Calculated properties

Compound  Symmetry  System  Theory  Remark  Result  lab value
FePb2  P42/mnm, #136  -  GGA-PBEsol  not the ground state  ΔHf 0.41 eV per atom  -
SrMgAg2In2  P-3m1, #164  -  HSE  without LO-TO splitting  ω_max(Γ) 178 cm^-1  -
SrBiSe3  C2/m, #12  -  GGA-PBEsol  -  ΔHf -0.91 eV per atom  -
SnGeSi4  I-4m2  +3.6% shear strain between [110] and [001]  r²SCAN  -  minimum optical phonon frequency ω_min at the Γ point (imaginary modes negative) 86.29 cm^-1  -
Mg2SiGeN4  Pc, #7  -  HSE  -  calculated Eg 4.89 eV  -
ZrO2  P42/nmc, #137  -  MS1  -  calculated Eg^dir 4.668 eV  ZrO2 (tetragonal, P42/nmc): smallest direct gap 5.87 eV (film, nanostructure, 5 nm layers in Al2O3 nanolaminate, Al2O3 absorption subtracted, optical transmission and reflection)
Ag2ZnGeS4  Pc  -  PET-OMAD-S+D3(BJ) (machine-learned potential)  -  arithmetic mean of the Voigt and Reuss shear moduli 17.58 GPa; Young's modulus (Voigt–Reuss–Hill average) 48.85 GPa; Voigt-Reuss-Hill Poisson ratio ν_VRH 0.389; polycrystalline P-wave velocity 4.425 km s⁻¹; polycrystalline transverse sound velocity 1.885 km s⁻¹; ΘD (elastic) 232.9 K  -
Ag3CuS2  R-3m  -  r²SCAN  without LO-TO splitting  ω_max(Γ) 430 cm^-1  -
Bi2O2Se  I4/mmm, #139  uniaxial strain ∥ [100]: -0.5%  HSE  -  calculated Eg 1.07 eV  -
SrMn2Sb2  P-3m1, #164  (0001)-plane biaxial strain: +2%  GGA-PBEsol  not the ground state  minimum optical phonon frequency ω_min at the Γ point (imaginary modes negative) -31.94 cm^-1  -
BaSr2Ca2Te5  C2/m, #12  -  MACE-MPA-0 (machine-learned potential)  -  polycrystalline transverse sound velocity 2.170 km s⁻¹; ΘD (elastic) 214.7 K  -
AgZn2I5  P1, #1  P = 1.5 GPa  r²SCAN  -  cell parameter a 6.228 Å; lattice constant b 7.131 Å; lattice parameter c 7.424 Å; D_calc 5.361 g/cm3; mean nearest-neighbour distance 2.602 Å; smallest first-neighbour distance of iodine 2.537 Å  -
rhombohedral Al4C3  R-3m  +1.8% shear strain between [0001] and [11-20]  LDA  -  strain energy 1.263 meV per atom; shear component of the stress tensor 2.035 GPa  -
Sn2PbSi  P3m1  at 1.5 GPa  HSE  without LO-TO splitting  ω_max(Γ) 432 cm^-1  -
SnGe7Si4  P1, #1  (001)-plane biaxial strain: +0.8%  HSE  -  calculated Eg^dir 0.773 eV  -
AlGeS2  R-3m, #166  in the unit cell of AlSnS2  AM05  doubtful: the average over energy may be far from the value at the Fermi level itself, and can even change the other way  electronic DOS in a window of about ±0.2 eV centered on the Fermi energy 0.370 states/eV per atom  -
AsSe  R-3m, #166  -  rVV10  -  V/N 22.9 Å^3/atom  AsSe (P21/c): volume 26.61 Å³/atom (diffraction)
ScCu2GaO4  P-3m1, #164  -  GGA-PBEsol  -  elastic stiffness c33 440.7 GPa; elastic stiffness c44 22.89 GPa; Voigt-Reuss-Hill Poisson ratio ν_VRH 0.353; polycrystalline P-wave velocity 6.401 km s⁻¹; polycrystalline transverse sound velocity 3.052 km s⁻¹; ΘD (elastic) 449.1 K  -
Sr2ZrTiN4  P4mm  -  GGA-PBEsol  -  elastic stiffness c13 78.37 GPa; elastic stiffness c33 176.1 GPa; elastic stiffness c44 53.32 GPa; Voigt-Reuss-Hill Poisson ratio ν_VRH 0.320  -
Na2RuCl6  R-3, #148  -  rVV10  -  elastic stiffness c44 9.04 GPa; largest atomic spin magnetic moment 1.353 μ_B; Voigt-Reuss-Hill Poisson ratio ν_VRH 0.298  -
In7Sn2  P-31m, #162  (11-20)-plane biaxial strain: +1.6%  r²SCAN  -  V/N 27.1 Å^3/atom  -
ScNiMg  P-62m, #189  -  r²SCAN  -  ΔHf -0.24 eV per atom  -
TiPtSi  F-43m, #216  +1% equibiaxial strain in (001), other strain components zero  AM05  -  calculated Eg^dir 1.690 eV  -
Nb5VMo2  C2, #5  -  r²SCAN  -  V/N 16.8 Å^3/atom  -
GeSn4C  Cm, #8  P = 1.5 GPa  HSE  -  V/N 24.9 Å^3/atom  -
Co2Fe  C2/c, #15  uniaxially strained by +2.4% along [010], zero transverse strain  GGA-PBEsol  without LO-TO splitting  ω_max(Γ) 299 cm^-1  -
Ta2MoCu6Al3  Cmmm, #65  -  r²SCAN  -  D_calc 9.423 g/cm3; mean nearest-neighbour distance 2.552 Å; cell parameter a 3.984 Å; lattice constant b 11.94 Å; lattice parameter c 6.817 Å; average distance from Ta to its 12 nearest neighbors 2.769 Å  -
Mn5Fe3N2  I4/mmm, #139  -  GGA-PBEsol  doubtful  V/N 9.9 Å^3/atom  -
Ca2Co3Au  R-3m  +2% biaxial strain in the (10-10) plane  GGA-PBEsol  -  V/N 16.5 Å^3/atom  -
zinc-blende MgSe  F-43m, #216  -  r²SCAN  -  V/N 26.3 Å^3/atom  -
Cd2Mg5S7  R3m, #160  -  r²SCAN  -  calculated Eg^dir 2.735 eV  -
SrCu2SiTe4  I222, #23  -  r²SCAN  -  minimum optical phonon frequency ω_min at the Γ point (imaginary modes negative) -46.79 cm^-1  -